formula; space group; case; functional; remark; result; expt.
InSbSe2; C2/c; -; MACE-MPA-0 (machine-learned potential); without LO-TO splitting; highest optical phonon frequency at Γ 175 cm^-1; -
Ga4N2PAs; Cm; -; RPA@r2SCAN; -; formation enthalpy -0.20 eV/atom; -
Cd7MgS6Se2; P3m1; -; r2SCAN; -; V/N 26.0 A^3/atom; -
Gd2S3-type Y2O3; Pnma; +0.8% biaxial strain in the (001) plane; PBEsol; -; calculated minimum vertical band gap 2.654 eV; unstrained Y2O3 (Ia-3): band gap 5.6 eV (approximate value)
monoclinic HgCN2 (mercury(II) cyanamide); #14; -; HSE06; -; calculated band gap 3.13 eV; -
cubic Rb2SnCl6 (rubidium hexachlorostannate); #225; keeping the K2SnCl6 lattice; HSE06@PBE; -; calculated band gap 3.79 eV; unstrained Rb2SnCl6 (Fm-3m): optical gap 4.42 eV (powder, diffuse reflectance)
cubic Np3Se4; #220; +1.2% uniaxial strain parallel to [001]; LDA; -; calculated band gap 0.00 eV; -
C3H3BrN2S3; P21/m; -; LC-ωPBE; -; calculated minimum vertical band gap 7.335 eV; -